formula; space group; case; expt.; method; remark; theoretical lowest direct bandgap [eV]
orthorhombic SrSn2Se4; Fdd2, no. 43; -; -; r2SCAN0; it relaxed far from the starting structure; 2.94
rhombohedral Ag5IO6; R-3c, no. 167; -; band gap = 1.4 eV (optical); B3LYP; -; 1.49
monoclinic Ba(IO3)2·H2O; C2/c, no. 15; -; -; r2SCANh; -; 5.17
orthorhombic Li2Mo2O5(SeO3)2; Pmn21, no. 31; r²SCAN-relaxed geometry; -; B3LYP; -; 4.10
chalcopyrite AgInS2; -; -; band gap = 1.9 eV (chalcopyrite, 298 K, low-temperature form); revPBE; -; 0.42
orthorhombic Be4Si2O7(OH)2; Cmc21, no. 36; -; -; r2SCAN0; -; 9.21
CsVO3; Pbcm; -; -; HSE06+D3; -; 4.90
rhombohedral NaLuS2; R-3m, no. 166; r²SCAN-relaxed geometry; -; r2SCANh; -; 4.33